{"formula": "ScAl2N3", "sg": "I-4m2", "case": "-1.5% uniaxial strain along [100]", "xc": "DFT (PBEsol)", "mean atomic volume [Å³/atom]": 11.6}
{"formula": "Pd3Mg2As", "sg": "C2/m", "xc": "DFT (PBEsol)", "mean atomic volume [Å³/atom]": 15.3}
{"formula": "HgZn4MgO6", "sg": "C2", "xc": "DFT (PBEsol)", "mean atomic volume [Å³/atom]": 10.5}
{"formula": "wurtzite CdSe", "sg": "P6_3mc", "case": "+0.5% (10-10) biaxial strain", "xc": "PBEsol+D3(BJ)", "mean atomic volume [Å³/atom]": 27.5, "measured": "unstrained CdSe (P63mc): volume 28.05 Å³/atom (diffraction)"}
{"formula": "Na4SeS3", "sg": "P3m1", "xc": "DFT (r2SCAN)", "mean atomic volume [Å³/atom]": 22.8}
{"formula": "IrRbS2", "sg": "R-3m", "xc": "MACE-MPA-0+D3(BJ) (machine-learned potential)", "mean atomic volume [Å³/atom]": 20.9}
{"formula": "ZnRhIrTa", "sg": "Imm2", "xc": "r2SCAN+D3(BJ)", "mean atomic volume [Å³/atom]": 14.5}
{"formula": "Al4N3Sb", "sg": "Pm", "xc": "DFT (r2SCAN)", "mean atomic volume [Å³/atom]": 15.2}
{"formula": "Zr2ZnN", "sg": "C2/m", "xc": "DFT (PBEsol)", "mean atomic volume [Å³/atom]": 15.7}
{"formula": "ReV3Ta2", "sg": "R-3m", "xc": "hybrid DFT (HSE06)", "mean atomic volume [Å³/atom]": 15.1}
{"formula": "beta-Sn", "case": "-2% (110) biaxial strain", "xc": "DFT (r2SCAN)", "mean atomic volume [Å³/atom]": 26.9, "measured": "unstrained Sn (I41/amd): volume 27.05 Å³/atom (diffraction)"}
{"formula": "AuPdCuLa", "sg": "Pmmm", "xc": "TPSS", "mean atomic volume [Å³/atom]": 19.7}